DFT results

| compound | space group | system | theory | remark | enthalpy of formation [eV per atom] | measured |
|---|---|---|---|---|---|---|
| Te4Se5 | P1, #1 | P1-ordered, unlike-pair fraction 89% | PBE | doubtful: it includes the strain energy of another functional's geometry | 0.01 | - |
| HfNbN2 | P-6m2 | - | PBE | - | -1.59 | - |
| MoPt2Si3 | Pmc21 | - | PBE | doubtful: it includes the strain energy of another functional's geometry | -0.61 | - |
| TaRe3S4Te4 | R3m, #160 | - | LDA | - | -0.57 | - |
| WAsF | P-6m2, #187 | - | PET-MAD-S 1.6 (machine-learned potential) | doubtful: it includes the strain energy of another functional's geometry | -0.46 | - |
| TiTaWAl9 | Fmm2, #42 | - | PBEsol | doubtful: it includes the strain energy of another functional's geometry | -0.30 | - |
| V3Mn3Si2 | Pm | - | PBEsol | - | -0.48 | - |
| CuAlGaSe4 | I-4, #82 | - | PBEsol | - | -0.50 | - |
| InBBi2 | R3m, #160 | - | PBEsol | - | 0.55 | - |
| HfFe2 | Fd-3m, #227 | in the ferromagnetic phase | r²SCAN | doubtful: it includes the strain energy of another functional's geometry | -0.23 | - |
| Ga2AlPAs2 | Pm | - | r²SCAN | - | -0.54 | - |
| NbW5 | Cmmm | - | PET-MAD-S 1.6 (machine-learned potential) | - | -0.02 | - |
| B2 CoGa | Pm-3m | - | PBEsol | - | -0.32 | formation enthalpy = -71 kJ/mol (B2) |
| AgScF4 | R-3m, #166 | - | rev-vdW-DF2 | doubtful: it includes the strain energy of another functional's geometry | -2.97 | - |
| K2PtF6 | P-3m1 | - | r²SCAN | - | -2.38 | formation enthalpy = -2055 kJ/mol (at 298 K, by solution calorimetry) |
| TaNbCN | Pmm2, #25 | - | PET-OMat-S (machine-learned potential) | - | -0.75 | - |